Computed values

formula & space group & theory & remark & result & observed \\
\hline
tetragonal Ba2Co2O5 & I4/mmm, tetragonal & r2SCAN & - & maximum local magnetic moment 2.38 μB; magnetisation μ0M 0.00 T; unsigned degree of spin polarisation at EF 0.0 %; energy gain of the FM state over the most stable alternative spin configuration -111 meV per magnetic atom & - \\
tetragonal CrPd3Zn2 & P4/mmm, tetragonal & PBE & - & maximum local magnetic moment 3.04 μB; magnetisation μ0M 0.00 T; unsigned degree of spin polarisation at EF 0.0 %; energy gain of the FM state over the most stable alternative spin configuration -364 meV per magnetic atom & - \\
GdSiI & P-3m1 & r²SCAN+rVV10 & - & maximum local magnetic moment 7.07 μB; magnetisation μ0M 0.00 T; unsigned degree of spin polarisation at EF 0.0 %; energy gain of the FM state over the most stable alternative spin configuration -18 meV per magnetic atom & - \\
MnPO4·H2O & C2/c & r2SCAN & - & maximum local magnetic moment 3.26 μB; magnetisation μ0M 0.00 T; energy gain of the FM state over the most stable alternative spin configuration -13 meV per magnetic atom & - \\
tetragonal KCrAs & P4/nmm, tetragonal & r2SCAN & - & maximum local magnetic moment 3.37 μB; magnetisation μ0M 0.00 T; unsigned degree of spin polarisation at EF 0.0 %; energy gain of the FM state over the most stable alternative spin configuration -9 meV per magnetic atom & - \\
orthorhombic CaMn2Cu3P3 & Amm2, orthorhombic & r2SCAN & - & maximum local magnetic moment 3.97 μB; magnetisation μ0M 0.00 T; energy gain of the FM state over the most stable alternative spin configuration -227 meV per magnetic atom & - \\
orthorhombic LiCoN & Pnma, orthorhombic & r2SCAN & - & maximum local magnetic moment 1.93 μB; magnetisation μ0M 0.00 T; unsigned degree of spin polarisation at EF 0.0 %; energy gain of the FM state over the most stable alternative spin configuration -129 meV per magnetic atom & - \\
triclinic Cs4FeO3 & P-1, triclinic & r²SCAN+rVV10 & - & maximum local magnetic moment 3.11 μB; magnetisation μ0M 0.00 T; energy gain of the FM state over the most stable alternative spin configuration -3 meV per magnetic atom & - \\
Mn2BiAs & P-6m2 & r2SCAN & - & maximum local magnetic moment 4.01 μB; magnetisation μ0M 1.09 T; unsigned degree of spin polarisation at EF 21 %; energy gain of the FM state over the most stable alternative spin configuration 9 meV per magnetic atom & - \\
tetragonal Cs2FeF6 & I4/mmm, tetragonal & PBE & - & maximum local magnetic moment 1.59 μB; magnetisation μ0M 0.12 T & - \\
PbMn4Fe3O12 & Im-3 & r2SCAN & - & maximum local magnetic moment 3.65 μB; magnetisation μ0M 0.00 T; unsigned degree of spin polarisation at EF 100 %; energy gain of the FM state over the most stable alternative spin configuration -87 meV per magnetic atom & - \\
triclinic FeTiO3 & P1, triclinic & r²SCAN+U & - & maximum local magnetic moment 3.43 μB; energy gain of the FM state over the most stable alternative spin configuration -21 meV per magnetic atom & FeTiO3 (ilmenite, R-3): ordered moment 4 μB (for Fe) \\
Ti3Fe9Si4 & Pm-3m & PBE & - & maximum local magnetic moment 2.63 μB; magnetisation μ0M 0.26 T; unsigned degree of spin polarisation at EF 98 %; energy gain of the FM state over the most stable alternative spin configuration 117 meV per magnetic atom & - \\
orthorhombic Ni3V2O8 & Cmce, orthorhombic & r²SCAN+rVV10 & - & maximum local magnetic moment 1.60 μB; magnetisation μ0M 0.00 T; energy gain of the FM state over the most stable alternative spin configuration -2 meV per magnetic atom & ordered moment 2.4 μB (single crystal, for Ni, 0.1 K, single-crystal neutron diffraction) \\
monoclinic AgCdF5 & C2/c, monoclinic & r2SCAN & - & maximum local magnetic moment 0.85 μB; magnetisation μ0M 0.00 T; energy gain of the FM state over the most stable alternative spin configuration -88 meV per magnetic atom & - \\
rhombohedral Fe6Co6Ni4H5 & R3m, rhombohedral & r2SCAN & - & maximum local magnetic moment 2.69 μB; magnetisation μ0M 1.80 T; unsigned degree of spin polarisation at EF 59 %; energy gain of the FM state over the most stable alternative spin configuration 41 meV per magnetic atom & - \\
monoclinic Cu3Ni2SbO6 & C2/m, monoclinic & r2SCAN & - & maximum local magnetic moment 1.63 μB; magnetisation μ0M 0.00 T; energy gain of the FM state over the most stable alternative spin configuration -6 meV per magnetic atom & - \\
EuThB4C4 & P4/m & r2SCAN & - & maximum local magnetic moment 6.65 μB; magnetisation μ0M 0.00 T; unsigned degree of spin polarisation at EF 0.0 %; energy gain of the FM state over the most stable alternative spin configuration -7 meV per magnetic atom & - \\
brannerite-type MnV2O6 & C2/m & r²SCAN+U & the magnetic order is undecided & maximum local magnetic moment 4.10 μB; magnetisation μ0M 0.57 T; energy gain of the FM state over the most stable alternative spin configuration 0.0 meV per magnetic atom & - \\
cubic BaLaMn2O6 & Fm-3m, cubic & r2SCAN & - & maximum local magnetic moment 3.00 μB; magnetisation μ0M 0.69 T; unsigned degree of spin polarisation at EF 100 %; energy gain of the FM state over the most stable alternative spin configuration 21 meV per magnetic atom & BaLaMn2O6 (A-site ordered perovskite, tetragonal, P4/mmm): saturation moment per atom 0.6 μB (in 5 T field, magnetization) \\
D019 Co3Pt & - & PBEsol & - & maximum local magnetic moment 1.78 μB; magnetisation μ0M 1.38 T; unsigned degree of spin polarisation at EF 54 %; energy gain of the FM state over the most stable alternative spin configuration 80 meV per magnetic atom & saturation magnetisation 1.382 T (hexagonal) \\
MgVICl3 & P3m1 & r²SCAN+U & - & maximum local magnetic moment 2.52 μB; magnetisation μ0M 0.00 T; energy gain of the FM state over the most stable alternative spin configuration -26 meV per magnetic atom & - \\
triclinic SrFeScO4 & P-1, triclinic & r²SCAN+U+rVV10 & - & maximum local magnetic moment 3.92 μB; magnetisation μ0M 0.00 T; energy gain of the FM state over the most stable alternative spin configuration -2 meV per magnetic atom & - \\
tetragonal ordered Rb0.5K0.5FeO2 & I-4, tetragonal & r2SCAN & - & maximum local magnetic moment 3.50 μB; magnetisation μ0M 0.00 T; energy gain of the FM state over the most stable alternative spin configuration -453 meV per magnetic atom & - \\
Na2IrO4 & P2/c & r2SCAN & - & maximum local magnetic moment 0.92 μB; magnetisation μ0M 0.00 T; energy gain of the FM state over the most stable alternative spin configuration -150 meV per magnetic atom & - \\
tetragonal Na2FeSiS4 & I-4, tetragonal & r2SCAN & - & maximum local magnetic moment 3.28 μB; magnetisation μ0M 0.00 T; energy gain of the FM state over the most stable alternative spin configuration -3 meV per magnetic atom & - \\
tetragonal ZnNi2O4 & I4_1/a, tetragonal & r²SCAN+U & - & maximum local magnetic moment 1.00 μB; magnetisation μ0M 0.34 T; energy gain of the FM state over the most stable alternative spin configuration 8 meV per magnetic atom & - \\
orthorhombic BaCo2O4 & Ima2, orthorhombic & r²SCAN+U & - & maximum local magnetic moment 2.72 μB; magnetisation μ0M 0.00 T; energy gain of the FM state over the most stable alternative spin configuration -259 meV per magnetic atom & - \\
orthorhombic KCuFeSe2 & Cccm, orthorhombic & r2SCAN & - & maximum local magnetic moment 3.29 μB; magnetisation μ0M 0.00 T; energy gain of the FM state over the most stable alternative spin configuration -26 meV per magnetic atom & - \\
cubic LaAc3Fe4O12 & Im-3m, cubic & HSE06 & - & maximum local magnetic moment 3.94 μB; magnetisation μ0M 0.00 T; energy gain of the FM state over the most stable alternative spin configuration -286 meV per magnetic atom & - \\
orthorhombic Co2SiO4 & Pnma, orthorhombic & r²SCAN+U & - & maximum local magnetic moment 2.62 μB; magnetisation μ0M 0.00 T; energy gain of the FM state over the most stable alternative spin configuration -10 meV per magnetic atom & ordered moment 3.9 μB (for Co, 4.2 K, Co1 (4a) site, neutron diffraction) \\
Ba2CrRuO6 & P63mc & r2SCAN & - & maximum local magnetic moment 2.11 μB; magnetisation μ0M 0.00 T; energy gain of the FM state over the most stable alternative spin configuration -339 meV per magnetic atom & - \\